Crystal & Symmetry & Method & Remark & Result & experiment \\
\hline
LaNi5H7 & P63mc & r2SCAN meta-GGA & - & ρλ along the worst axis 34.9 ×10⁻¹⁶ Ω m² & - \\
ScSe & P63/mmc & r2SCAN meta-GGA & - & second-order elastic constant C$_{11}$ 134 GPa; second-order elastic constant C$_{12}$ 41.0 GPa; second-order elastic constant C$_{13}$ 72.4 GPa; second-order elastic constant C$_{33}$ 158 GPa; second-order elastic constant C$_{44}$ 75.5 GPa & - \\
K2CrTe3O12 & C2/m & r2SCAN meta-GGA & - & d$_{NN}$(Te–O) 1.86 Å; d$_{NN}$(Cr–O) 1.88 Å; d$_{NN}$(K–O) 2.92 Å & - \\
tetragonal AgAu$_{2}$Zn$_{5}$ & I4/mmm & r2SCAN meta-GGA & - & reflectance at 450 nm 69 %; reflectance at 550 nm 70 %; reflectance at 633 nm 72 %; reflectance at 650 nm 73 % & - \\
Mg2Pd3In3 & P63/mcm & r2SCAN meta-GGA & - & width of the photon-energy range with hyperbolic dispersion 0.00 eV; average imaginary part of the interband relative permittivity (800–2500 nm) 43 & - \\
triclinic CdGeKP$_{2}$ & P-1 & r2SCAN+rVV10 & - & heat of formation -0.35 eV per atom & - \\
MgFe2O4 & Fd-3m & r2SCAN+U & - & magnetization M 0.00 Bohr magnetons per atom & saturation moment per atom 0.157 μB (spinel, 0 K) \\
rhombohedral Cu$_{2}$Ir$_{3}$ & R-3m & r2SCAN meta-GGA & metallic, and in good metals electrons carry most of the heat & B/G ratio 2.14; longitudinal sound velocity 5.07 km s⁻¹; transverse sound velocity 2.72 km s⁻¹; average speed of sound 3.04 km s⁻¹; Θ$_{D}$ 381 K; amorphous limit of the lattice thermal conductivity 1.0 W/(m K) & - \\
orthorhombic CuO$_{4}$P & Pnma & r2SCAN meta-GGA & - & avg. Bader charge (Cu) 1.44 e; avg. Bader charge (P) 3.87 e; avg. Bader charge (O) -1.33 e & - \\
C12H24HgI2O6 & C2/m & r2SCAN+rVV10 & - & ΔE(VB1–VB2) 0.00 eV & - \\
monoclinic AgCeO$_{12}$P$_{4}$ & P2$_{1}$/c & r2SCAN+U & - & bulk modulus K 51 GPa & - \\
monoclinic Ag$_{3}$IO$_{6}$ & C2/m & r2SCAN meta-GGA & - & 4d orbital population per Ag atom (occupied states) 9.6; occupied Ag 4d band center relative to the valence band maximum -2.44 eV; 5p orbital population per I atom (occupied states) 1.5; occupied I 5p band center relative to the valence band maximum -7.02 eV; 2p orbital population per O atom (occupied states) 4.9; occupied O 2p band center relative to the valence band maximum -3.41 eV & - \\
orthorhombic HfNiSc & Pnma & r2SCAN meta-GGA & - & Hf NQCC (absolute value) 1005 MHz; highest ν$_{NQR}$(Hf) 215 MHz; nickel electric field gradient (V$_{zz}$) 4.96 ×10²¹ V/m²; η$_{Q}$(Ni) 0.21; Ni NQCC (absolute value) 19.4 MHz; highest ν$_{NQR}$(Ni) 9.78 MHz & - \\
SmIr3B2 & P6/mmm & r2SCAN meta-GGA & - & PDOS(E$_{F}$) of samarium 5d orbitals per eV per atom of Sm 0.18; PDOS(E$_{F}$) of iridium 5d orbitals per eV per atom of Ir 0.35; PDOS(E$_{F}$) of boron 2p orbitals per eV per atom of B 0.14 & - \\
orthorhombic AuGa$_{5}$Sc$_{6}$ & Cmmm & r2SCAN meta-GGA & - & ε′(633 nm) 0.78; imaginary part of the dielectric function at 633 nm 23 & - \\
orthorhombic Na$_{2}$S$_{6}$Sn$_{2}$Zn & Fdd2 & r2SCAN with spin–orbit coupling & - & valence-band spin-splitting energy 2 meV; k-linear spin-splitting coefficient of the valence band 0.08 eV Å; spin-splitting energy ΔE (CB) 0.00 meV & - \\
monoclinic As$_{4}$HfPd$_{4}$Zr$_{2}$ & Pm & r2SCAN meta-GGA & - & second-order elastic constant C$_{46}$ 1.0 GPa & - \\
hexagonal Hf$_{4}$N$_{3}$Zn & P6$_{3}$/mmc & r2SCAN meta-GGA & - & ρλ along the worst axis 22.0 ×10⁻¹⁶ Ω m² & - \\
AgWSbO6 & P-31c & r2SCAN meta-GGA & - & mean atoms-in-molecules (AIM) basin volume for Ag 18.9 Å3; mean atoms-in-molecules (AIM) basin volume for W 8.8 Å3; mean atoms-in-molecules (AIM) basin volume for Sb 9.2 Å3; mean atoms-in-molecules (AIM) basin volume for O 14.1 Å3 & - \\
SbAsP2 & Cm & r2SCAN+rVV10 & - & P–P nearest-neighbor distance 2.20 Å; d$_{NN}$(As–P) 2.40 Å; d$_{NN}$(Sb–P) 2.55 Å & - \\
tetragonal Rh$_{5}$Ru$_{4}$V$_{4}$ & I4/m & r2SCAN meta-GGA & - & free-carrier plasma energy without interband screening 3.44 eV; lowest bare plasma energy over all polarisations 3.11 eV; lowest plasmon energy 9.83 eV; LSPR quality factor −ε′/ε″ (λ = 633 nm) 0.15; solar absorptance at zero transmittance 28 %; daylight transmission at 10 nm thickness 7 % & - \\
RbClO4 & Pnma & r2SCAN meta-GGA & - & rubidium electric field gradient (V$_{zz}$) -1.75 ×10²¹ V/m²; η$_{Q}$(Rb) 0.27; Rb NQCC (absolute value) 5.65 MHz; highest ν$_{NQR}$(Rb) 2.86 MHz; chlorine electric field gradient (V$_{zz}$) 0.21 ×10²¹ V/m²; η$_{Q}$(Cl) 0.93 & field gradient asymmetry 0.21 (for Rb, by nuclear magnetic resonance, on a single crystal), quadrupole coupling 3.3 MHz (for Rb, for ⁸⁷Rb, by nuclear magnetic resonance, on a single crystal) \\
orthorhombic MnNbP$_{2}$ & Pnma & r2SCAN meta-GGA & - & d$_{NN}$(Mn–P) 2.34 Å; d$_{NN}$(Nb–P) 2.54 Å & - \\
HfZrZn6 & P-6m2 & r2SCAN meta-GGA & - & Zr NQCC (absolute value) 20.7 MHz; highest ν$_{NQR}$(Zr) 6.22 MHz & - \\
6H-cesium manganese trifluoride & - & r2SCAN+U & - & B/G ratio 2.16; longitudinal sound velocity 4.34 km s⁻¹; transverse sound velocity 2.33 km s⁻¹; average speed of sound 2.60 km s⁻¹; Θ$_{D}$ 301 K; amorphous limit of the lattice thermal conductivity 0.76 W/(m K) & - \\
Sn5GeSe6 & C2/m & r2SCAN+rVV10 & - & second-order elastic constant C$_{11}$ 99.0 GPa; second-order elastic constant C$_{12}$ 26.0 GPa; second-order elastic constant C$_{13}$ 41.9 GPa; second-order elastic constant C$_{22}$ 98.0 GPa; second-order elastic constant C$_{23}$ 42.7 GPa; second-order elastic constant C$_{33}$ 83.0 GPa & - \\
cubic O$_{6}$PuTl$_{2}$Y & Fm-3m & r2SCAN meta-GGA & - & E$_{hull}$ 121 meV atom⁻¹; cohesive energy E$_{c}$ 5.15 eV per atom; density 8.83 g/cm³; energy of formation including the spin-orbit interaction -2.319 eV per atom & - \\
hexagonal AlAu$_{6}$Zn & P-6m2 & r2SCAN meta-GGA & - & ρλ along the worst axis 12.5 ×10⁻¹⁶ Ω m² & - \\
orthorhombic caesium auride (CsAu) & Cmcm & r2SCAN meta-GGA & - & 5p orbital population per Cs atom (occupied states) 6.0; occupied Cs 5p band center relative to the valence band maximum -9.66 eV; 5d orbital population per Au atom (occupied states) 9.9; occupied Au 5d band center relative to the valence band maximum -3.23 eV & - \\
monoclinic Mg$_{2}$Na$_{3}$SbSe$_{6}$ & C2/m & r2SCAN meta-GGA & - & V/N 23.3 Å³ per atom & - \\
rhombohedral AgCa$_{4}$Pt$_{2}$ & R-3m & r2SCAN meta-GGA & - & imaginary part of the interband dielectric function at 3 eV 6.1; imaginary part of the interband dielectric function at 5 eV 4.8 & - \\
trigonal CaF$_{6}$MgSn & P312 & r2SCAN meta-GGA & - & Mg NQCC (absolute value) 1.41 MHz; highest ν$_{NQR}$(Mg) 0.424 MHz; tin electric field gradient (V$_{zz}$) -0.022 ×10²¹ V/m²; η$_{Q}$(Sn) 0.00; fluorine electric field gradient (V$_{zz}$) 3.91 ×10²¹ V/m²; η$_{Q}$(F) 0.86 & - \\